{"formula": "ordered Ta0.5Nb0.5TiSi2", "sg": "Pmmm, no. 47", "case": "2.5 GPa", "xc": "r2SCAN", "mean atomic volume [Å^3/atom]": 14.9}
{"formula": "Se", "sg": "P3121, no. 152", "case": "(0001)-plane biaxial strain: +1.5%", "xc": "PBEsol", "calculated min. direct gap [eV]": 0.577, "experiment": "unstrained Se (P3221): smallest direct gap = 1.95 eV (at an unstated temperature)"}
{"formula": "ZrCrN2", "sg": "R-3m", "xc": "PBEsol", "average DOS within approximately ±0.2 eV of the Fermi level [states/eV per atom]": 0.213, "mean magnitude of the group velocity on the Fermi surface [10⁵ m/s]": 6.293, "near-E_F spin polarization [%]": -84.09, "highest spin moment of any atom [Bohr magnetons]": 1.866}
{"formula": "Sb2 Se1 Te2", "case": "atomically thin sheet, uniaxially strained by +3% along a shortest lattice vector, transverse dimensions unchanged", "xc": "PBE", "mean nearest-neighbour distance [Å]": 3.012, "geometric thickness (center to center of the outermost atoms) [Å]": 6.991, "min. Te–1NN distance [Å]": 3.005, "largest Te–ligand distance in the first coordination shell [Å]": 3.022}
{"formula": "Cs1 Ni1 O9 P3", "sg": "R3, no. 146", "xc": "optB86b-vdW+U", "total magnetic moment per atom [μB per atom]": 0.14}
{"formula": "ordered In0.75Ga0.25Te0.5Se0.5", "sg": "P3m1, no. 156", "case": "(0001)-plane biaxial strain: +1%", "xc": "PBE+D3(BJ)", "calculated E_g [eV]": 0.00}
{"formula": "Ag1 Lu1 Se2", "sg": "P212121, no. 19", "case": "+2.4% [100] uniaxial strain", "xc": "PET-OMat-S (machine-learned potential)", "mean atomic volume [Å^3/atom]": 24.4}
{"formula": "Si2 W1", "sg": "P6/mmm, no. 191", "xc": "WC", "average DOS within approximately ±0.2 eV of the Fermi level [states/eV per atom]": 0.412, "mean magnitude of the group velocity on the Fermi surface [10⁵ m/s]": 8.245, "energy relative to the P6222 phase [meV atom⁻¹]": 614.0}
{"formula": "D0a TaNi3", "case": "-2.4% [010] uniaxial strain", "xc": "PBE", "average DOS within approximately ±0.2 eV of the Fermi level [states/eV per atom]": 0.605, "elastic strain energy [meV atom⁻¹]": 7.345, "uniaxial normal stress (compression negative) [GPa]": -8.084}
{"formula": "LiMnVF6", "sg": "P42nm", "xc": "HSE06", "highest spin moment of any atom [Bohr magnetons]": 4.634}
{"formula": "hexagonal GaN", "xc": "PBE+D3", "remark": "doubtful: it includes the strain energy of another functional's geometry", "enthalpy of formation [eV atom⁻¹]": -0.54, "experiment": "formation enthalpy = -37.7 kcal/mol (standard heat of formation extracted from N2 equilibrium pressure curve, equilibrium N2 pressure)"}
{"formula": "Hf2 S5 Se1 Zr1", "sg": "P3m1, no. 156", "case": "(0001)-plane biaxial strain: +1.5%", "xc": "MACE-MPA-0+D3(BJ) (machine-learned potential)", "mean atomic volume [Å^3/atom]": 22.7}
{"formula": "F2 I1 Na1", "sg": "R-3m, no. 166", "xc": "GW (G0W0@PBE)", "calculated min. direct gap [eV]": 5.885}
{"formula": "wurtzite AlP", "case": "3 GPa", "xc": "PBEsol", "relative volume variation [%]": -3.179}
{"formula": "I1 Na1 Pb2 S6", "sg": "Fm-3m, no. 225", "xc": "PBE", "enthalpy of formation [eV atom⁻¹]": 0.29}
{"formula": "Cl2 In1 N2 V1", "sg": "Cm, no. 8", "case": "(100)-plane biaxial strain: -3%", "xc": "PBE+D3(BJ)", "elastic strain energy [meV atom⁻¹]": 13.99, "mean in-plane stress (negative in compression) [GPa]": -4.038}
{"formula": "PbHgSe2", "case": "sheet, +0.75% biaxial strain in its plane", "xc": "PBEsol", "remark": "doubtful", "IP [eV]": 5.86}
{"formula": "Cr2 F8 In1 Li1", "sg": "I422, no. 97", "case": "(001)-plane biaxial strain: -1.2%", "xc": "PBE", "total magnetic moment per atom [μB per atom]": 0.67}
{"formula": "B4 Ce2 Pt3 Ru3", "sg": "P6/mmm, no. 191", "xc": "PET-OMat-S (machine-learned potential)", "C44 [GPa]": 107.8, "Poisson's ratio (Voigt–Reuss–Hill average)": 0.321, "polycrystalline longitudinal sound velocity [km s⁻¹]": 5.127, "transverse acoustic velocity v_T in polycrystalline form [km s⁻¹]": 2.632, "elastic-constant Debye temperature T_D [K]": 365.1}
{"formula": "Ba1 O6 Sn1 Sr1 Zr1", "sg": "F-43m, no. 216", "case": "(001)-plane biaxial strain: +2.4%", "xc": "PBEsol", "density [g/cc]": 6.067, "mean nearest-neighbour distance [Å]": 2.243, "min. O–1NN distance [Å]": 2.026, "largest O–ligand distance in the first coordination shell [Å]": 2.115, "relative change in the (001) interplanar spacing [%]": -1.253}
{"formula": "tausonite (SrTiO3)", "case": "(001)-plane biaxial strain: +1.5%", "xc": "r2SCAN", "elastic strain energy [meV atom⁻¹]": 6.128, "mean in-plane stress (negative in compression) [GPa]": 5.464}
{"formula": "GaAl2PAs2", "sg": "P3m1", "case": "+2.25% biaxial strain in the (0001) plane", "xc": "GFN1-xTB (tight binding)", "mean atomic volume [Å^3/atom]": 22.7}
{"formula": "cadmoselite (CdSe)", "case": "(0001)-plane biaxial strain: +1.2%", "xc": "r2SCAN", "mean atomic volume [Å^3/atom]": 29.3, "experiment": "unstrained CdSe (P63mc): volume = 28.05 Å³/atom (diffraction)"}
{"formula": "Ge4 Nb1 Ti1", "sg": "F222, no. 22", "case": "5 GPa", "xc": "PBE", "mean atomic volume [Å^3/atom]": 15.9}